First-principles data

- GaAgSSe, two-dimensional (2D) nanosheet: PBE+D4 electronic density of states near the Fermi level (within about 0.2 eV) 0.910 states/eV per atom
- cubic HfO2 in Fm-3m: WC electron effective mass m* 0.79 m0
- hexagonal ReCr3Zr9C in #194: DFT-PBE mean atomic volume 18.3 Å3/atom
- tetragonal Ba2TiO4 (barium orthotitanate) in #139: DFT-PBEsol mean atomic volume 15.2 Å3/atom; vs observed: Ba2TiO4 (P21/c): volume 17.61 Å³/atom (diffraction)
- orthorhombic SrH2 (strontium hydride) in #62, at the lattice parameters of BaH2: vdW-DF-C09 bulk modulus K 15 GPa; vs observed: SrH2 (P63/mmc): bulk modulus 42.4 GPa (extrapolated to zero pressure from above about 7 GPa, at room temperature, by x-ray diffraction under compression, on a powder)
- tetragonal In4P3As in #121: DFT (LDA) mean atomic volume 25.2 Å3/atom
- Co2Ag2AlSb in P3m1: SevenNet-l3i5 (machine-learned potential) bulk modulus K 90 GPa
- FeCrBr6, two-dimensional (2D) nanosheet, isotropic in-plane strain of +1.6%: revPBE (remark: not the ground state) largest on-site spin moment 3.807 μ_B
- orthorhombic CuScOTe in #25: SevenNet-l3i5 (machine-learned potential) mean atomic volume 19.2 Å3/atom
- rhombohedral La2RuBiO6 in #146, P = 2.5 GPa: DFT-PBE (remark: doubtful: the cells may differ in a second way, such as a distortion that only some of them made, so their differences needn't come from the stated change) volumetric change -4.337 %
- rhombohedral Ni3SO6 in #146, (0001) biaxial strain, ε = +1.5%: rev-vdW-DF2+U (remark: not the ground state) magnetic moment per atom 0.60 Bohr magnetons per atom
- cubic perovskite PTO, P = 12 GPa: GLLB-SC calculated direct band gap 2.963 eV